Calculated properties

ZnIn2S4 (P21/m) | r²SCAN+rVV10 | volume 22.9 Å³ per atom [measured: ZnIn2S4 (R3m): volume 22.65 Å³/atom (diffraction)]
TeO₃ (tellurium(VI) oxide) (Cmcm) | r2SCAN | volume 13.3 Å³ per atom [measured: TeO3 (R-3c): volume 11.27 Å³/atom (diffraction)]
Cs₂Ge₂SiO₇ (P1) | r²SCAN+rVV10 | volume 18.2 Å³ per atom
KZr₃P₂S₂ (R-3m) | r2SCAN | volume 20.6 Å³ per atom